Calculations on Zr5S9Se in P3m1 with DFT (PBE) (remark: doubtful: the gap is so narrow that the bands may be inverted) yield a hole mass (harmonic mean over directions) of 0.300 m_e. With r2SCAN+rVV10, we obtain for Sr2BiTaO6 in Pmm2 a mean electron mass of 2.81 electron masses. Calculations on Be8MnZn4 in I4/mmm with DFT (PBE) yield an energy of formation of 0.13 eV per atom. With DFT (PBE), we obtain for YNbO4 in Cmmm a calculated smallest direct gap of 2.403 eV. In the lab, YNbO4 (monoclinic fergusonite, C2/c) shows a band gap of 4.55 eV (powder, UV-vis diffuse reflectance). Calculations on ZrTi5N4O6 in Cm (ε_biax = -0.5% in the (001) plane) with DFT (PBE) yield a volume of 12.1 Å³ per atom. Calculations on PbAs2S2Te2 in R-3m with DFT-LDA yield an energy of formation of -0.25 eV per atom. With DFT (PBEsol), we obtain for ordered Ba0.5Sr0.5Bi3 in P4/mmm (-3% uniaxial strain parallel to [100]) a volume of 31.8 Å³ per atom. With DFT (PBEsol), we obtain for CaH12O6Br2 in P321 (-1% uniaxial strain parallel to [0001]) a lowest optical phonon at the zone centre (negative if imaginary) of 62.83 cm⁻¹, a mean electronic relative permittivity of 2.760, a long-wavelength refractive index (mean over directions) of 1.661 and a birefringence (extraordinary less ordinary index) of -0.051.